Q: What does r²SCAN give for NiCeAs (space group #194) (remark: doubtful)?
A: The density of states within about 0.4 eV of the Fermi level is 1.104 states/eV per atom and the spin polarisation near the Fermi level is 69.06 %.

Q: What does SevenNet-0 (machine-learned potential) give for the (100) surface plane of InSb (space group #44) (film 8.4 angstroms in thickness)?
A: The surface energy is 0.22 J/m2.

Task: estimate the GGA-PBEsol result for the (010) surface of Na2MnCl4 (space group Pbam) (5.9 Å film).
Answer: mean distance to the nearest neighbour 2.523 Å, distance between the film's outermost nuclei 4.357 Å and shortest distance between two atoms 2.420 Å

Task: estimate the RPBE result for WTiC2 (space group R-3m) (remark: doubtful: it includes the strain energy of another functional's geometry).
Answer: formation energy -0.44 eV/atom

Q: What does GGA-PBEsol give for the point defect Ga_P^× (site 3 of 4) in Al3Ga2P4As (space group #8) (30-atom host supercell, chemical potentials taken from the elemental phases)?
A: The formation energy is 3.51 eV.

Measurements on Mg3Pt2Al (Fd-3m) find a = 11.802 Å (diffraction).
Task: estimate the GGA-PBEsol result for Mg3Pt2Al (space group Fd-3m).
Answer: lattice constant a 11.78 Å

Q: What does DFT-LDA give for BePdF6 (space group R-3) (remark: doubtful: it includes the strain energy of another functional's geometry)?
A: The formation energy is -2.12 eV/atom.

Task: estimate the GGA-PBE result for the (11-20) surface of NiAuSn2 (space group P-3m1) (8.3 Å film).
Answer: surface energy 0.86 J/m2

Task: estimate the MACE-MPA-0 (machine-learned potential) result for Fe3Co2Ni (space group P4/mmm).
Answer: shear modulus (Hill average) 79.81 GPa, Young's modulus (Hill average) 210.1 GPa, elastic constant C11 242.2 GPa, elastic constant C12 169.6 GPa, elastic constant C13 164.6 GPa and elastic constant C33 234.6 GPa

Q: What does DFT-LDA give for the point defect Al_Si (next to 1 Ge and 3 Si) in GeSi3 (space group #156) (1 of 27 replaced)?
A: The theoretical widest gap near the Fermi level is 0.246 eV and the theoretical gap between filled and empty levels is 0.000 eV.

Q: What does GGA-PBEsol give for the (001) surface of rock-salt ZnO (space group Fm-3m) (10.7 Å film)?
A: The surface energy is 0.75 J/m2.

Task: estimate the GGA-PBE result for Al6TaTi (space group #123) (at a (001) biaxial strain of +1%).
Answer: lattice constant a 3.887 Å and lattice constant c 8.580 Å

Task: estimate the GGA-PBE result for Pb2Pd (space group #140).
Answer: density of states within about 0.4 eV of the Fermi level 0.490 states/eV per atom

Q: What does PW91 give for the (100) surface plane of NbTiB2 (space group #31) (film 9.3 angstroms in thickness)?
A: The theoretical band gap is 0.00 eV.

Q: What does PBE+D3 give for the (10-10) surface plane of Ga3PAs2 (space group #186) (film 10.2 angstroms in thickness)?
A: The ionization potential is 4.91 eV.

Task: estimate the GGA-PBE result for the point defect Pb_Zr in ZrHfCN (space group #160) (6.25% Pb-doped).
Answer: density of states within about 0.4 eV of the Fermi level 0.183 states/eV per atom

Q: What does r²SCAN give for the (010) surface plane of TaLaO4 (space group #13) (film 17.0 angstroms in thickness)?
A: The surface energy is 0.71 J/m2.

When bulk LiCl (Fm-3m) is measured, the band gap is 9.4 eV.
Q: What does PBE+D3 give for the (001) surface plane of B1 LiCl (film 15.4 angstroms in thickness)?
A: The theoretical smallest direct gap is 6.406 eV.

Task: estimate the GGA-PBEsol result for cubic antiperovskite SnCa3O (remark: doubtful).
Answer: longitudinal speed of sound in a polycrystal 5.667 km/s, transverse speed of sound in a polycrystal 3.530 km/s and elastic Debye temperature 414.4 K

Q: What does GGA-PBE give for ZrHfO4 (space group #11)?
A: The formation energy is -3.45 eV/atom.

Task: estimate the rev-vdW-DF2 result for Ag (remark: doubtful).
Answer: density of states within about 0.4 eV of the Fermi level 0.267 states/eV per atom

Q: What does r²SCAN give for Y2InSc5N8 (space group #6)?
A: The mean distance from Sc to its 6 nearest neighbours is 2.286 Å and the mean distance from In to its 6 nearest neighbours is 2.351 Å.

Task: estimate the GGA-PBEsol result for the (110) surface plane of NaCl-type LiI (film 8.4 angstroms in thickness).
Answer: mean distance to the nearest neighbour 2.756 Å, distance between the film's outermost nuclei 6.554 Å and shortest distance between two atoms 2.726 Å

Q: What does GGA-PBEsol give for the point defect V_B^× in BP (space group #44) (-1.2% biaxial (110) strain, 32-atom supercell, B-rich conditions)?
A: The formation energy is 3.89 eV.

Task: estimate the GGA-PBEsol result for InAl2Sc3N6 (space group #8).
Answer: electron effective mass 0.42 m_e

Q: What does HSE06+D4 give for Mg2CaAs2 (space group #12)?
A: The theoretical band gap is 1.90 eV.

Task: estimate the r²SCAN result for the point defect Zr_W (site 3 of 4) in MoW4N5 (space group #38) (12.5% Zr-doped).
Answer: density of states within about 0.4 eV of the Fermi level 0.469 states/eV per atom

Q: What does r²SCAN give for the (100) surface plane of AlIn2As3 (space group #119) (film 10.5 angstroms in thickness)?
A: The surface energy is 0.66 J/m2.

Task: estimate the DFT-LDA result for a two-dimensional crystal of MoWS3Se (space group #6) (3-layer slab) (remark: doubtful).
Answer: ionization potential 5.84 eV

Q: What does GGA-PBEsol give for the (010) surface plane of InCd3 (space group #71) (film 8.3 angstroms in thickness)?
A: The surface energy is 0.35 J/m2.

Task: estimate the PBE+D3 result for the point defect P_Se in ZnSe (space group #119) (1-in-16 doping, with -1% equibiaxial strain parallel to (001)) (remark: doubtful: it includes the strain energy of another functional's geometry).
Answer: substitution energy 1.76 eV

In the lab, Ga (Cmce) shows a = 4.52 Å (A11, 293 K, on the paper's own axes) and a density of 5.907 g/cm³ (orthorhombic, 293 K).
Task: estimate the GGA-PBEsol result for Ga (space group #64).
Answer: lattice constant a 4.498 Å, lattice constant b 7.646 Å, lattice constant c 4.512 Å, density 5.970 g/cm³, mean distance to the nearest neighbour 2.495 Å and shortest distance between two atoms 2.495 Å